Calculated properties

Compound	Space group	experimental value	Functional	Remark	Calculated band gap [eV]
zinc blende MgS	-	-	HSE06 hybrid DFT	-	4.57
Ag2CdSiS4	Pmn21	band gap 2.56 eV (powder, diffuse reflectance)	HSE06 hybrid DFT	-	2.23
InSb₃Se₆	R3m, rhombohedral	-	HSE06 hybrid DFT	-	0.54
ordered As₂Te₁.₅Se₁.₅	R3m, rhombohedral	As2Te1.5Se1.5 (alloy, amorphous): optical gap 0.94 eV (optical absorption edge)	HSE06 hybrid DFT	-	0.61
K₂AgNbS₄	Fddd, orthorhombic	-	DD-r2SCANH with spin-orbit coupling	-	3.96
Ba3Lu2O5Te	P4/mmm	-	r2SCAN meta-GGA	-	2.52
MgZnS2	P-4m2	-	DD-r2SCANH with spin-orbit coupling	-	4.67
AuI	P42/ncm	-	HSE06 hybrid DFT	-	2.20
Cu₃TeS₂	C2/m, monoclinic	-	HSE06 hybrid DFT	-	0.00
Na₄UO₅	I4/m, tetragonal	-	HSE06 hybrid DFT	-	4.09
Li₇Nb₈O₂₄	P1, triclinic	-	HSE06 hybrid DFT	-	2.34
CdAlSbTe	R3m	-	HSEsol	-	1.71
CrPSe₃	C2/m, monoclinic	-	HSE06 hybrid DFT	-	0.48
TlThF5	P21/c	-	HSE06 hybrid DFT	-	5.88
MgBeSn2P4	I-4	-	r2SCANh	-	1.98
KAg₂AsO₄	I4̄2m, tetragonal	-	HSE06 hybrid DFT	-	1.80
Mg₂CdS₃	Cc, monoclinic	-	DD-RSH-CAM with spin-orbit coupling	-	4.49
orthorhombic SmAlO₃	-	-	HSE06 hybrid DFT	4f levels left out	6.08
orthorhombic AgInS₂	-	band gap 1.94 eV (powder, diffuse reflectance)	DD-r2SCANH with spin-orbit coupling	-	1.91
Ta₂Mo₂O₁₁	R3̄m, rhombohedral	-	HSE06 hybrid DFT	-	4.06
TmCrB₄	Pbam, orthorhombic	-	r2SCAN meta-GGA	4f levels left out	0.00
hexagonal YInO₃	P6₃cm, hexagonal	band gap 3.8 eV (powder, diffuse reflectance edge)	DD-r2SCANH with spin-orbit coupling	-	4.55
LiCdAlTe₃	Cm, monoclinic	-	HSE06 hybrid DFT	-	2.17
Cu2AlBSe4	I-4	-	HSE06 hybrid DFT	-	2.65
Mo₄BeC₂	Cmcm, orthorhombic	-	r2SCAN meta-GGA	-	0.00
antiperovskite Ca₃BiN	-	-	HSE06 hybrid DFT	-	1.05
Ti3Sn7O20	Cmmm	-	r2SCAN meta-GGA	-	2.38
BaCo₂(AsO₄)₂	P3̄, trigonal	-	r2SCAN+U	-	3.18
Na₂Zn₂O₃	P2₁/c, monoclinic	-	HSE06 hybrid DFT	-	2.70
Ca3Au2Ge3	Cmcm	-	r2SCAN meta-GGA	-	0.00
MoSe₂	R3m, rhombohedral	MoSe2 (R3m): optical gap 1.54 eV (nanostructure, 1 layer, photoluminescence)	HSE06+D3	-	1.14
ordered Cd₀.₅Zn₀.₅GeAs₂	I4̄, tetragonal	-	HSE06 hybrid DFT	-	0.71